DFT results

When MoVSi4C6 (space group P3m1) is calculated with HSE06 hybrid DFT, the atomic volume is 10.8 Å³ per atom.
When SnPd3 (Pm-3m) is measured, the volume is 15.71 Å³/atom (diffraction). We ran SevenNet-0 (machine-learned potential) on L12 SnPd3 (space group Pm-3m) and found that its atomic volume is 16.6 Å³ per atom.